Computed values

Calculations on rock-salt HfC (space group Fm-3m) (-1% biaxial strain in the (110) plane) with DFT (r2SCAN) yield a cell volume per atom of 12.3 Å^3/atom.
With optB88-vdW, we obtain for V₂C (space group #164) a cell volume per atom of 10.9 Å^3/atom. Measurements on V2C (Pbcn) find a volume of 10.99 Å³/atom (diffraction).
With MACE-MPA-0 (machine-learned potential), we obtain for α-Pt₂Si (remark: doubtful) a cell volume per atom of 15.6 Å^3/atom. As measured, it has a volume of 15.49 Å³/atom (diffraction).
Calculations on CaO with DFT (PBE) yield a cell volume per atom of 14.3 Å^3/atom. When it is measured, the volume is 13.92 Å³/atom (298 K, diffraction).
With SevenNet-0 (machine-learned potential), we obtain for Ag2InGe (space group P4/mmm) a cell volume per atom of 19.9 Å^3/atom.
Calculations on tiemannite (HgSe) (at 6 GPa) with AM05 yield a cell volume per atom of 26.4 Å^3/atom. Experiment gives HgSe (F-43m) at ambient pressure a volume of 28.15 Å³/atom (diffraction).
With DFT (PBEsol), we obtain for cubic ScN a cell volume per atom of 11.1 Å^3/atom. As measured, it has a volume of 11.39 Å³/atom (diffraction).
Calculations on B3 AgBr with DFT (PBE) yield a cell volume per atom of 31.5 Å^3/atom. In experiments on AgBr (Fm-3m), the volume is 24.07 Å³/atom (diffraction).
With DFT (PBE), we obtain for YOs2Si2 (space group I4/mmm) a cell volume per atom of 16.8 Å^3/atom.
With PBE+D3, we obtain for rock-salt RbCl (space group #225) a cell volume per atom of 38.4 Å^3/atom. In the lab, it shows a volume of 35.63 Å³/atom (diffraction).
With DFT (PBE), we obtain for LiH (space group #225) a cell volume per atom of 8.0 Å^3/atom. As measured, LiH (Fm-3m) has a volume of 8.16 Å³/atom (diffraction).
Calculations on In₃La (space group #221) (+4.5% uniaxial strain along [110]) with PET-OMAD-S (machine-learned potential) yield a cell volume per atom of 26.4 Å^3/atom.